Calculated properties

CsNbO₆Te (#149) | r²SCAN | lowest ω_opt(Γ) (< 0 if imaginary): 51.29 cm-1 | average ε∞: 3.271 | directionally averaged long-wavelength refractive index: 1.808 | Δn (ne − no): -0.331
Cu-Al compound Cu₂Al₃ (#164), [112̄0], [0001] shear strain component = +2.4% | HSE06 | density of states within about 0.2 eV of the Fermi energy: 0.211 states/eV per atom | strain-induced change in total energy: 1.718 meV per atom | shear stress: 1.302 GPa
Pd-Cu compound PdCu₇ (#225) | AM05 | theoretical band gap: 0.0 eV
AlS (P63/mmc), at 3 GPa | LDA | cell volume per atom: 19 Å³/atom
TaNb3BiN3 (Cm) | r2SCAN+SOC (remark: doubtful: it includes the strain energy of another functional's geometry) | formation energy per atom: -0.6 eV per atom
Ru-Ni compound Ru₃Ni (#25) | LDA | density of states within about 0.2 eV of the Fermi energy: 0.969 states/eV per atom | Fermi velocity averaged over the Fermi surface: 3.670 10⁵ m/s
I₄K₂Se (#139), [001], [110] shear strain component = +3.38% | r²SCAN | average distance from each atom to its closest neighbor: 3.052 Å | minimum first-shell coordination distance d_min of Se: 2.823 Å | longest Se–X distance (X = first-shell neighbor): 2.823 Å
CeScSi (cerium scandium silicide) (#139) | HSE06 | density of states within about 0.2 eV of the Fermi energy: 0.319 states/eV per atom | spin polarization near EF: 59.71 % | max. atomic spin moment ms: 1.242 Bohr magnetons [measured: CeScSi (P-1): ordered moment = 1.51 μB (for Ce, 1.5 K, neutron powder diffraction)]
WMnFeAl (F-43m), +2% biaxial strain in the (001) plane, other dimensions held | r²SCAN | density of states within about 0.2 eV of the Fermi energy: 0.144 states/eV per atom | strain-induced change in total energy: 18.48 meV per atom | mean in-plane stress σ∥ (positive = tensile): 11.51 GPa
VSnO4 (I41md) | r²SCAN | magnetic moment per atom: 0.2 μ_B/atom
ordered NbAs₀.₁₂₅P₀.₈₇₅ (#35), under 3 GPa pressure | SevenNet-0 (machine-learned potential) (remark: without LO-TO splitting) | maximum zone-center phonon frequency (no LO-TO splitting): 339 cm-1
Al₂As₃B (#119) | DSH | theoretical minimum direct band gap: 1.622 eV